DFT results

compound	symmetry	case	experiment	method	result
W2AlNi	Pmm2, no. 25	under an applied pressure of 8 GPa	-	DFT (PBEsol)	lattice parameter a 2.693 Å; cell parameter along the b axis 4.332 Å; c lattice constant 4.673 Å; calculated density 13.81 g/cc; average nearest-neighbor distance 2.586 Å; mean W-site bond distance (CN = 12) 2.687 Å
MgLu4Ni	F-43m, no. 216	-	a = 13.367 Å (X-ray diffraction)	DFT (PBE)	lattice parameter a 13.32 Å
In5GaAs6	Cm, no. 8	biaxially strained by +1.2% in the (001) plane	-	r2SCAN meta-GGA	lattice parameter a 22.28 Å; cell parameter along the b axis 4.322 Å; c lattice constant 7.361 Å; calculated density 5.404 g/cc; average nearest-neighbor distance 2.592 Å; min. In–1NN distance 2.624 Å
PtPd2NiGe4	Pm, no. 6	-1.5% [100] uniaxial strain	-	DFT (PBE)	lattice parameter a 5.600 Å; cell parameter along the b axis 3.662 Å; c lattice constant 6.219 Å; calculated density 9.860 g/cc; average nearest-neighbor distance 2.465 Å; min. Pt–1NN distance 2.484 Å
Pb3SnS4	P4/mmm, no. 123	-	-	DFT (PBEsol)	lattice parameter a 4.143 Å; c lattice constant 11.76 Å; calculated density 7.145 g/cc
Nb3MoRu4	Pmmm	-	-	r2SCAN meta-GGA	lattice parameter a 2.977 Å; cell parameter along the b axis 6.008 Å; c lattice constant 6.972 Å; calculated density 10.37 g/cc; average nearest-neighbor distance 2.702 Å; min. Mo–1NN distance 2.662 Å
Sc3Al2N5	C2/m, no. 12	-	-	DFT (PBEsol)	lattice parameter a 10.07 Å; cell parameter along the b axis 3.047 Å; c lattice constant 7.487 Å; calculated density 4.265 g/cc; average nearest-neighbor distance 2.114 Å; lattice angle β of the conventional cell 118.7 °
ZrMoS4	P-6m2, no. 187	-	-	PBE+D3(BJ)	lattice parameter a 3.337 Å; c lattice constant 12.03 Å; calculated density 4.513 g/cc; average nearest-neighbor distance 2.485 Å; min. Zr–1NN distance 2.524 Å; distance from Zr to its farthest first-shell neighbor 2.524 Å
3R-silver indium oxide	-	-	a = 3.277, c = 18.878 Å (diffraction)	r2SCAN meta-GGA	lattice parameter a 3.290 Å; c lattice constant 18.96 Å; calculated density 7.138 g/cc; average nearest-neighbor distance 2.108 Å
RhCo	P-6m2, no. 187	biaxially strained by +3% in the (0001) plane	-	DFT (PBEsol)	lattice parameter a 2.698 Å; c lattice constant 4.066 Å; calculated density 10.49 g/cc; average nearest-neighbor distance 2.561 Å; min. Co–1NN distance 2.561 Å; distance from Co to its farthest first-shell neighbor 2.698 Å
GeSi2O6	C222	+1% uniaxial strain along [010]	-	DFT (PBE)	lattice parameter a 5.162 Å; cell parameter along the b axis 9.195 Å; c lattice constant 5.668 Å; calculated density 2.775 g/cc; average nearest-neighbor distance 1.638 Å; min. Ge–1NN distance 1.745 Å
PtHg2	P4/mmm, no. 123	-3% [110] uniaxial strain	unstrained PtHg2 (P4/mmm): a = 4.68, c = 2.91 Å; unstrained PtHg2 (PtHg2 type, tetragonal, P4/mmm): density 15.6 g/cm³ (calculated from lattice parameters)	r2SCAN meta-GGA	lattice parameter a 4.768 Å; c lattice constant 2.966 Å; calculated density 14.70 g/cc; average nearest-neighbor distance 2.808 Å; min. Pt–1NN distance 2.808 Å; distance from Pt to its farthest first-shell neighbor 2.966 Å
Zr2Nb6C3N5	P3m1, no. 156	biaxially strained by +3% in the (0001) plane	-	DFT (PBE)	lattice parameter a 3.165 Å; c lattice constant 22.40 Å; calculated density 7.230 g/cc; average nearest-neighbor distance 2.287 Å; min. Nb–1NN distance 2.264 Å; distance from Nb to its farthest first-shell neighbor 2.315 Å
Hf3S5Se	P3m1, no. 156	-	-	PBE+D3(BJ)	lattice parameter a 3.618 Å; c lattice constant 17.43 Å; calculated density 6.509 g/cc; average nearest-neighbor distance 2.550 Å
SrHgPBr	Pmm2, no. 25	-	-	DFT (PBE)	lattice parameter a 4.540 Å; cell parameter along the b axis 6.103 Å; c lattice constant 4.609 Å; calculated density 5.190 g/cc; average nearest-neighbor distance 2.801 Å
Li2TaNbO6	R3, no. 146	+2% [0001] uniaxial strain	-	DFT (PBEsol)	lattice parameter a 5.110 Å; c lattice constant 14.07 Å; calculated density 6.009 g/cc; average nearest-neighbor distance 1.930 Å; min. Nb–1NN distance 1.896 Å; distance from Nb to its farthest first-shell neighbor 2.101 Å